Simulation summary

C12H14MnN4O14 in P-1 / rVV10 / volume: 9 Å3/atom [observed: volume = 9.99 Å³/atom (297 K, diffraction)]